Q: What does DFT (r2SCAN) give for wadsleyite (Mg2SiO4) (Imma)?
A: The net magnetization is 0.00 μ_B/atom.

Task: estimate the DFT (PBEsol) result for YHf2N3 (P-3m1).
Answer: net magnetization 0.00 μ_B/atom

Q: What does DFT (r2SCAN) give for ZnC2O4 (P21/c)?
A: The net magnetization is 0.00 μ_B/atom.

Task: estimate the DFT (r2SCAN) result for LuAl7Ta16O48 (Fmmm, orthorhombic).
Answer: net magnetization 0.00 μ_B/atom

Q: What does hybrid DFT (HSE06) give for CaCu2S2 (P-3m1, trigonal)?
A: The net magnetization is 0.00 μ_B/atom.

Experimentally, Ba3NiNb2O9 (P-3m1) has a saturation moment per atom of 0.1467 μB (polycrystal, in a saturating field, 1.4 K, high-field DC magnetization).
Q: What does DFT (r2SCAN) give for 1:2 ordered perovskite Ba3NiNb2O9?
A: The net magnetization is 0.00 μ_B/atom.

Q: What does hybrid DFT (HSE06) give for MgCN2 (R-3m, rhombohedral)?
A: The net magnetization is 0.00 μ_B/atom.

Task: estimate the DFT (r2SCAN) result for Gd3Si2O8Br (Ima2, orthorhombic).
Answer: net magnetization 0.00 μ_B/atom

Q: What does DFT (r2SCAN) give for orthorhombic perovskite CaZrO3?
A: The net magnetization is 0.00 μ_B/atom.

Task: estimate the r²SCAN+rVV10 result for Bi4MnFe3O12 (P1, triclinic).
Answer: net magnetization 0.05 μ_B/atom

Q: What does DFT (r2SCAN) give for double perovskite Ba2CoMoO6?
A: The net magnetization is 0.00 μ_B/atom.

Q: What does DFT (r2SCAN) give for Cu2InGaTe4 (I-4)?
A: The net magnetization is 0.00 μ_B/atom.

Q: What does DFT (r2SCAN) give for PdAl (R-3)?
A: The net magnetization is 0.00 μ_B/atom.

Task: estimate the r²SCAN+rVV10 result for PdPtTe3 (R-3m, rhombohedral).
Answer: net magnetization 0.00 μ_B/atom

Q: What does r²SCAN+rVV10 give for MgAl2H8 (P-3m1, trigonal)?
A: The net magnetization is 0.00 μ_B/atom.

Q: What does r²SCAN+rVV10 give for Pb3FeSn12Te16 (R3m, rhombohedral)?
A: The net magnetization is 0.00 μ_B/atom.

Task: estimate the DFT (r2SCAN) result for MnFeSi2 (P21, monoclinic).
Answer: net magnetization 0.79 μ_B/atom

Q: What does r²SCAN+rVV10 give for Mg2Hg3S5 (I-4m2)?
A: The net magnetization is 0.00 μ_B/atom.

Task: estimate the DFT (r2SCAN) result for Pt2HfSi (Cmcm, orthorhombic).
Answer: net magnetization 0.00 μ_B/atom

Q: What does hybrid DFT (HSE06) give for ordered MgTe0.25Se0.75 (R3m, rhombohedral)?
A: The net magnetization is 0.00 μ_B/atom.

Q: What does DFT (r2SCAN) give for Pb7Ni8FeI8O48 (P1, triclinic) (remark: the magnetic order is undecided)?
A: The net magnetization is 0.00 μ_B/atom.

Q: What does DFT (r2SCAN) give for ErCd3 (Cmcm) (remark: 4f moments left out)?
A: The net magnetization is 0.00 μ_B/atom.

Task: estimate the hybrid DFT (HSE06) result for NbSb3O8 (P1, triclinic).
Answer: net magnetization 0.00 μ_B/atom

Task: estimate the DFT (r2SCAN) result for LuYIr8B8 (P-4m2, tetragonal).
Answer: net magnetization 0.00 μ_B/atom